DFT results

Compound; Space group; Case; measured; Theory; Remark; Result
Zn2YGe; P4/mmm, #123; +1.6% biaxial strain in the (001) plane; -; SCAN+rVV10; -; volume 19 Å³/atom
W2HfC3; P-3m1, #164; on the lattice of HfNb2C3; -; PBEsol; -; "density of states within about 0.2 eV of the Fermi level 0.471 states/eV per atom; Drude plasma energy (mean over directions) 5.503 eV; Drude plasma energy (in the basal plane) 5.513 eV; Drude plasma energy (along c) 5.482 eV; resistivity times mean free path, ρλ (mean over directions) 9.066 10⁻¹⁶ Ω m²; resistivity times mean free path, ρλ (in the basal plane) 8.881 10⁻¹⁶ Ω m²"
InAlB2P4; Pmm2; -; -; HLE17; doubtful; hole mass (harmonic mean over directions) 0.484 m_e
HfInSb; P4/nmm, #129; -; -; HSE06; without LO-TO splitting; highest zone-center phonon frequency 176 cm-1
La4Mg3Ga; R-3m; at 2 GPa; -; PBEsol; -; density of states within about 0.2 eV of the Fermi level 0.937 states/eV per atom
WMoSn; I4/mmm; +0.5% biaxial strain in the (001) plane; -; HSE12s; -; volume 19 Å³/atom
TiTaCu2; P2/m; -; -; PBEsol; -; volume 14 Å³/atom
Al2Ga2As2PSb; P2, #3; -; -; GFN1-xTB (tight binding); -; volume 24 Å³/atom
Pd3Mg2Sb; P-3m1, #164; +1.2% biaxial strain in the (0001) plane; -; PET-MAD-S 1.6 (machine-learned potential); without LO-TO splitting; highest zone-center phonon frequency 253 cm-1
GaInSb2; P-4m2, #115; -; -; SOGGA; -; volume 31 Å³/atom
SnPdAg; Imm2, #44; -; -; PBEsol; without LO-TO splitting; highest zone-center phonon frequency 166 cm-1
PtSSe; Pmn21; -; -; optB86b-vdW; -; computed smallest direct gap 0.702 eV
YScSe2; R3m; -; -; r²SCAN; -; "density of states within about 0.2 eV of the Fermi level 0.297 states/eV per atom; mean Fermi velocity 2.871 10⁵ m/s; Drude plasma energy (mean over directions) 1.740 eV; Drude plasma energy (in the basal plane) 1.852 eV; resistivity times mean free path, ρλ (mean over directions) 51.91 10⁻¹⁶ Ω m²; resistivity times mean free path, ρλ (in the basal plane) 46.72 10⁻¹⁶ Ω m²"
AuPdRhZr; Pmmm, #47; -0.8% uniaxial strain along [010]; -; HSE06; -; lowest optical phonon at the zone centre (negative if imaginary) 110.0 cm⁻¹
Zr3SeS5; R3, #146; -; -; HSE06+D3(BJ); -; computed smallest direct gap 1.946 eV
Rb4ClBr3; Pm-3m; -2.4% uniaxial strain along [110]; -; r²SCAN; -; lowest optical phonon at the zone centre (negative if imaginary) 30.60 cm⁻¹
La4Ti3O12; R-3; -1.2% biaxial strain in the (11-20) plane; unstrained La4Ti3O12 (R-3): volume 12.33 Å³/atom (diffraction); PBEsol; -; volume 12 Å³/atom
Pt2SrBaO6; Amm2, #38; -; -; DD-r2SCANH; -; computed band gap 2.5 eV
RhRuZr4; P4/mmm, #123; -; -; r2SCAN+SOC; -; volume 19 Å³/atom
CrTa5; C2/m, #12; +1% uniaxial strain along [001]; -; HSEsol; -; volume 17 Å³/atom
CoRh2Ru2; Immm, #71; -; -; r²SCAN; -; lowest optical phonon at the zone centre (negative if imaginary) 125.4 cm⁻¹
NbLi2PO6; R-3, #148; -; -; SevenNet-0 (machine-learned potential); -; "elastic constant C44 136.3 GPa; Poisson's ratio (Hill average) 0.230; longitudinal speed of sound in a polycrystal 8.956 km/s; transverse speed of sound in a polycrystal 5.301 km/s; elastic Debye temperature 835.3 K"
InPO4; Cmmm; -; -; LDA; -; computed smallest direct gap 1.230 eV
K2GeF2Cl4; I4/mmm, #139; -; -; HSE06; doubtful; hole mass (harmonic mean over directions) 1.282 m_e